- Ba<sub>2</sub>CoAuN in P4/mmm, no. 123, biaxial ε<sub>∥</sub> = +1%, (001) plane: PET-OMat-S (machine-learned potential) mean atomic volume 24.6 Å^3/atom
- TiRh in P4/mmm: r²SCAN-L mean atomic volume 14.9 Å^3/atom [experiment: volume 14.60 Å³/atom (diffraction)]
- La2Cd2Ge in Cmcm, -0.75% uniaxial strain along [100]: GGA-PBEsol mean atomic volume 27.2 Å^3/atom
- MgCdHg<sub>4</sub>S<sub>2</sub>Se<sub>4</sub> in P1, no. 1: GGA-PBEsol mean atomic volume 27.0 Å^3/atom
- FePd<sub>3</sub>Pt<sub>5</sub> in Imm2, no. 44, without spin polarization: r²SCAN mean atomic volume 14.6 Å^3/atom
- PNi<sub>2</sub>GaO<sub>6</sub> in R3, no. 146: GGA-PBEsol mean atomic volume 8.9 Å^3/atom
- BaTl<sub>2</sub>Se<sub>2</sub>O<sub>8</sub> in R-3m, no. 166: r²SCAN mean atomic volume 17.0 Å^3/atom
- 211 MAX phase Ti<sub>2</sub>AlC, ε_[0001] = +1%, uniaxial: GGA-PBEsol mean atomic volume 13.7 Å^3/atom
- PbCdTeSe in P4/mmm: GGA-PBEsol mean atomic volume 27.9 Å^3/atom
- HfNb<sub>2</sub>MoC<sub>4</sub> in C2/m, no. 12: r²SCAN mean atomic volume 11.3 Å^3/atom
- MoIrCo in P2<sub>1</sub>/m, no. 11: MACE-MPA-0 (machine-learned potential) mean atomic volume 13.5 Å^3/atom
- In<sub>5</sub>SbAlN<sub>7</sub> in R3m, no. 160: GGA-PBEsol mean atomic volume 12.3 Å^3/atom
- C<sub>4</sub>H<sub>12</sub>Br<sub>6</sub>O<sub>4</sub>Ta<sub>2</sub> in P-1, no. 2: r²SCAN+D3(BJ)-ATM+SOC mean atomic volume 14.8 Å^3/atom [experiment: volume 14.38 Å³/atom (100 K, diffraction)]
- CuMnGaS<sub>3</sub> in P1, no. 1, spin-parallel state: GGA-PBEsol mean atomic volume 19.0 Å^3/atom
- C<sub>4</sub>H<sub>8</sub>N<sub>2</sub>O<sub>2</sub>Se in P-1, no. 2, biaxial ε<sub>∥</sub> = +1%, (010) plane: rVV10 mean atomic volume 9.7 Å^3/atom
- YPdAl<sub>5</sub> in P4/mmm, no. 123: r²SCAN mean atomic volume 18.2 Å^3/atom
- NbPd in P4/nmm, no. 129: HSE mean atomic volume 16.4 Å^3/atom
- Pd<sub>2</sub>B in Pnnm, no. 58, external pressure of 4 GPa: r²SCAN mean atomic volume 12.5 Å^3/atom [experiment: Pd2B (Pnnm) at ambient pressure: volume 12.47 Å³/atom (diffraction)]
- BaVS<sub>3</sub> in Pm-3m, no. 221, external pressure of 4 GPa: mBEEF (remark: doubtful) mean atomic volume 20.7 Å^3/atom [experiment: BaVS3 (P63/mmc) at ambient pressure: volume 22.06 Å³/atom (diffraction)]
- BaSi<sub>4</sub>O<sub>9</sub> in C2, no. 5: MACE-MPA-0 (machine-learned potential) mean atomic volume 11.8 Å^3/atom
- CsK<sub>2</sub>RhO<sub>2</sub> in I4/mmm, no. 139, biaxial ε<sub>∥</sub> = +3%, (001) plane: PET-OMat-S+D3(BJ) (machine-learned potential) mean atomic volume 24.4 Å^3/atom
- InTe-II: GGA-PBEsol mean atomic volume 28.9 Å^3/atom [experiment: volume 29.22 Å³/atom (diffraction)]
- Ca2MgAuN in P4/mmm: HSE mean atomic volume 20.1 Å^3/atom
- Mg<sub>2</sub>Cd<sub>5</sub>STe<sub>6</sub> in Cm, no. 8, ε_[010] = +1%, uniaxial: PET-OMAD-S (machine-learned potential) mean atomic volume 32.5 Å^3/atom
- ordered Ge<sub>0.75</sub>Si<sub>0.25</sub> in P2<sub>1</sub>/m, no. 11: LDA mean atomic volume 21.2 Å^3/atom
- Ba<sub>8</sub>Cd<sub>3</sub>Cu<sub>3</sub>Zn<sub>2</sub> in P1, no. 1: GGA-PBEsol mean atomic volume 34.1 Å^3/atom
- WAlO<sub>4</sub> in Cmmm, no. 65, ε_[010] = -0.75%, uniaxial: GGA-PBEsol mean atomic volume 9.9 Å^3/atom [experiment: unstrained WAlO4 (C2/m): volume 9.78 Å³/atom (diffraction)]
- AuCd-type MoPt, biaxial ε<sub>∥</sub> = +3%, (001) plane: GGA-PBEsol mean atomic volume 15.5 Å^3/atom
- MnFe5Tl4 in P4/mmm: HSE (remark: doubtful: the cell isn't fully relaxed) mean atomic volume 19.0 Å^3/atom
- V<sub>2</sub>WC<sub>2</sub> in Cmc2<sub>1</sub>, no. 36: r²SCAN mean atomic volume 10.3 Å^3/atom
- ScAuTe2 in R-3m: vdW-DF mean atomic volume 28.9 Å^3/atom
- Ag5Mg3 in C2/m: GGA-PBEsol mean atomic volume 17.3 Å^3/atom